Computed values

Compound & Space group & System & Method & Calculated direct gap Eg,dir [eV] & experiment \\
\hline
NaLaHf2O6 & #123 & on the lattice of NaLaTi2O6 & TPSS & 3.885 & - \\
Pb2ZnS2Se & I-4m2 & - & HSE & 1.232 & - \\
Be5ZnO6 & #8 & - & PBEsol+U & 5.037 & - \\
zinc-blende InP & - & - & HSE06@PBE & 1.118 & band gap 1.35 eV (sphalerite, at Γ) \\
GaB2N2P & #156 & at 16 GPa & HSE06@PBE & 1.896 & - \\
HfSnSe4 & P-3m1 & - & HSEsol & 1.564 & - \\
BN & #187 & -0.8% biaxial strain in the (0001) plane & rev-vdW-DF2 & 4.474 & BN (hexagonal (h-BN), P63/mmc): smallest direct gap 6.45 eV (film, doped, 300 K, photocurrent excitation spectroscopy) \\
Zn3SSe2 & P3m1 & - & PBE+D3(BJ) & 1.447 & - \\
3R-WS2 & #160 & - & DFT-LDA & 1.976 & smallest direct gap 2.06 eV (3R, 77 K, A exciton transition energy, exciton binding not added) \\
cubic CsPbBr3 & - & +1% biaxial strain in the (111) plane & GGA-PBE & 1.710 & - \\
CdGa2O4 spinel & - & -2% uniaxial strain along [110] & GGA-PBE & 1.651 & unstrained CdGa2O4 (Fd-3m): band gap 3.5 eV (powder, diffuse reflectance) \\
H4NF-I & - & - & HSE06@PBE & 8.233 & - \\
AlB2N3 & P63mc & +1% biaxial strain in the (0001) plane & revPBE & 5.203 & - \\
ScSr2TaO6 & #25 & +1.5% uniaxial strain along [100] & HSE & 2.947 & - \\
Al3PAs2 & #156 & +1.5% shear strain between [11-20] and [0001] & HSE06+D3(BJ) & 2.842 & - \\
Pb5CdTe6 & #12 & +1.5% uniaxial strain along [010] & GGA-PBE & 0.911 & - \\